Compound, Symmetry, Case, Theory, Remark, Mean atomic volume [Å3/atom], experimental value
cubic Pt7Au, "Fm-3m, cubic", -, EAM (force field), -, 15.3, -
Hg2Zn2STe3, Pm, -, SOGGA, -, 28.4, -
monoclinic FeNi2Te4, "C2/m, monoclinic", -, hybrid DFT (HSE06), -, 19.8, -
rhombohedral Pt3S8, "R-3, rhombohedral", -, SevenNet-0 (machine-learned potential), doubtful: it relaxed to a cell whose proportions differ from the given one's by over 8%, 17.9, -
tetragonal ZnPtAl5, "P4/mmm, tetragonal", -, DFT-LDA, -, 16.3, -
wurtzite InP, -, -4.5% (10-10) biaxial strain, PET-OMAD-S (machine-learned potential), -, 24.1, unstrained InP (F-43m): volume = 25.41 Å³/atom (diffraction)
InGa2AlN2As2, Pm, -, PET-MAD-S 1.6 (machine-learned potential), -, 17.4, -
monoclinic Sc4Se3STe2, "C2, monoclinic", +1% (010) biaxial strain, hybrid DFT (HSE06), -, 26.8, -
Ge3Si, Pmma, -, DFT-LDA, -, 21.2, -
monoclinic Cu2SnO2, "C2/c, monoclinic", -, PET-MAD-S 1.6 (machine-learned potential), -, 13.7, -
orthorhombic RbSc2Br7, "Cmmm, orthorhombic", -, PET-MAD-S 1.6 (machine-learned potential), -, 31.8, -
orthorhombic SiC, "Ama2, orthorhombic", -, hybrid DFT (HSE06), -, 11.0, SiC (R3m): volume = 10.35 Å³/atom (diffraction)
tetragonal ordered W0.5Mo0.5Pt2, "P4/mmm, tetragonal", -, DFT (PBEsol), -, 15.0, -
In3B3AlAs7, R3m, -, DFT (PBEsol), -, 20.8, -
tetragonal Co4Si, "I4/m, tetragonal", uniaxially strained by -0.5% along [001], MACE-MPA-0 (machine-learned potential), -, 10.7, -
Ag4SiGeTe6, Cm, -, PBE0, -, 31.0, -
orthorhombic TaRuRhCu, "Pmmm, orthorhombic", -, DFT (r2SCAN), -, 14.0, -
WSSe, R3m, at 6 GPa, GFN1-xTB (tight binding), -, 16.3, -
tetragonal Zr2CoAl8, "P4/mmm, tetragonal", -, EAM (force field), doubtful: it relaxed to a cell whose proportions differ from the given one's by over 8%, 18.1, -
hexagonal LaNbSi3, "P63/mmc, hexagonal", -, PET-OMAD-S (machine-learned potential), -, 18.9, -
Au2PdCuIn2, P-4m2, -, r2SCAN+SOC, -, 20.0, -
tetragonal Zr2Ge, "P4/nmm, tetragonal", -, optPBE-vdW, -, 20.4, -
tetragonal KRbNa2S2, "P4mm, tetragonal", -, DFT-LDA, -, 24.8, -
tetragonal SrGaN, "P4/nmm, tetragonal", -, DFT-LDA, -, 17.6, -
hexagonal Zr2N2Te, "P63/mmc, hexagonal", under 5 GPa pressure, hybrid DFT (HSE06), -, 16.0, -
cubic HfMnPtRh, "F-43m, cubic", -, DFT (PBEsol), -, 15.7, -
monoclinic ordered IrSi0.5Ge1.5, "Pm, monoclinic", -, PET-OMat-S (machine-learned potential), -, 17.1, -
Ni2AgSn, P63/mmc, -, BEEF-vdW, -, 16.0, -
CsPdBr3, C2/m, +4.5% biaxial strain in the (100) plane, DFT (PBEsol), -, 37.4, -
rhombohedral AlSiS, "R-3m, rhombohedral", +0.75% (0001) biaxial strain, rev-vdW-DF2, -, 21.8, -
cubic YAl, "Pm-3m, cubic", -, vdW-DF-C09, -, 22.7, -
cubic ZrMn4Cu, "F-43m, cubic", -, DFT (PBEsol), -, 12.5, -